| Crystal | Symmetry | System | measured | Functional | Remark | Result |
|---|---|---|---|---|---|---|
| Zr3STe5 | P3m1, no. 156 | - | - | rev-vdW-DF2 | - | density 6.088 g/cm³; mean distance to the nearest neighbour 2.829 Å; lattice constant a 3.880 Å; lattice constant c 19.75 Å; mean distance from the Zr site to its first shell of neighbours 2.833 Å |
| Mn2Ir2Co2GaSi | P-4m2 | +1.5% biaxial strain in the (001) plane, other dimensions held | - | DFT (PBEsol) | - | density of states within about 0.2 eV of the Fermi level 0.381 states/eV per atom; spin polarisation near the Fermi level 92.62 %; largest spin moment on one atom 3.310 μB; energy relative to the unstrained cell 8.635 meV/atom; mean in-plane stress, positive in tension 7.216 GPa |
| Ga3Cu2NiZrSc2 | Cm, no. 8 | - | - | r2SCAN meta-GGA | - | volume 15.9 Å³/atom |
| NiCu4Pt2Rh | I4/mmm, no. 139 | (001)-plane biaxial strain: -0.5% | - | HISS+SOC | - | calculated band gap 0.00 eV |
| GaS | R-3m, no. 166 | (10-10)-plane biaxial strain: +1% | unstrained GaS (P63/mmc): volume 21.57 Å³/atom (diffraction) | r2SCAN+D3(BJ) | - | volume 21.8 Å³/atom |
| OsNi4 | Immm | - | - | PBEsol+DMFT | - | largest lasting moment of a d shell in the paramagnet 0.193 μB; largest instantaneous moment of a d shell 1.050 μB; mass enhancement of the quasiparticles 1.600 |
| CdCoMnSi | P4mm, no. 99 | (100)-plane biaxial strain: +2.4% | - | PET-OMat-S (machine-learned potential) | - | volume 14.0 Å³/atom |
| Sn2ZrS2Se4 | Cm, no. 8 | at a pressure of 2 GPa | - | HSE06+D3 | - | longest distance from S to its first shell of neighbours 2.630 Å; change in volume -7.467 % |
| TiVMn4 | P-3m1 | - | - | HSE03 | - | calculated band gap 0.00 eV |
| delta-WN | P-6m2, no. 187 | - | density 15940 kg/m³, or 15.94 g/cm³ (hexagonal), a = 2.893, c = 2.826 Å (hexagonal, WC type (Bh), possibly oxygen-containing) | DFT (PBEsol) | - | density 16.27 g/cm³; mean distance to the nearest neighbour 2.185 Å; lattice constant a 2.843 Å; lattice constant c 2.886 Å; shortest distance from W to another atom 2.185 Å |
| PbFeBa2S6 | P4/mmm, no. 123 | - | - | HSEsol | - | net moment 0.36 μB/atom |
| Tl2SiSTe2 | I4mm, no. 107 | - | - | OFR2 | - | calculated band gap 0.00 eV |
| AlFe7 | Fm-3m, no. 225 | - | - | DFT (PBEsol) | - | volume 11.3 Å³/atom |
| Y2Si2O7 | Fd-3m, no. 227 | -0.5% [110] uniaxial strain | - | r2SCAN meta-GGA | doubtful | hole mass (harmonic mean over directions) 1.492 m_e |
| RhPS | Pmn21, no. 31 | - | RhPS (pyrite type): density 6.14 g/cm³ (298 K, X-ray density) | r2SCAN meta-GGA | - | density 5.913 g/cm³; mean distance to the nearest neighbour 2.214 Å; lattice constant a 3.557 Å; lattice constant b 4.630 Å; lattice constant c 5.660 Å; mean distance from the P site to its 4 nearest neighbours 2.286 Å |
| InGaCu2O4 | P-3m1, no. 164 | - | - | DFT (PBEsol) | - | density 6.338 g/cm³; mean distance to the nearest neighbour 1.899 Å; lattice constant a 3.137 Å; lattice constant c 11.54 Å; mean distance from the In site to its 6 nearest neighbours 2.146 Å |
| Rb2I3BrF2 | Cmcm, no. 63 | Amm2 ordering, 50% unlike pairs | - | HSE06 hybrid DFT | - | volume 35.5 Å³/atom |
| Ga2Al2Se3S | P3m1 | - | - | r2SCAN+D3(BJ) | - | lattice constant a 3.702 Å; lattice constant c 32.17 Å; density 4.020 g/cm³; mean distance to the nearest neighbour 2.417 Å; shortest distance from Se to its first shell of neighbours 2.428 Å; longest distance from Se to its first shell of neighbours 2.445 Å |
| MoNbS4 | P-3m1, no. 164 | - | - | rev-vdW-DF2 | - | energy of formation -1.11 eV/atom |
| Al3InSbAs3 | P1, no. 1 | - | - | r2SCAN meta-GGA | - | bulk modulus 65 GPa |
| Nb4Cr | I4/m, no. 87 | in the TaNb4 lattice | - | r2SCAN meta-GGA | - | mean distance to the nearest neighbour 2.773 Å; mean distance from the Cr site to its 8 nearest neighbours 2.773 Å |
| VC | P63/mmc, no. 194 | B4-type starting model | - | RPA@r2SCAN | doubtful: it includes the strain energy of another functional's geometry | energy relative to the Cmcm structure -338.6 meV/atom |
| CrTa2CN2 | I4/mmm | - | - | PET-OMat-S (machine-learned potential) | - | shear modulus (Hill average) 86.62 GPa; Young's modulus (Hill average) 232.8 GPa; elastic constant C11 420.9 GPa; elastic constant C12 218.3 GPa; elastic constant C13 192.8 GPa; elastic constant C33 267.8 GPa |
| HfZr3O8 | P-4m2 | - | - | r2SCAN meta-GGA | - | mean electron mass 0.90 m_e |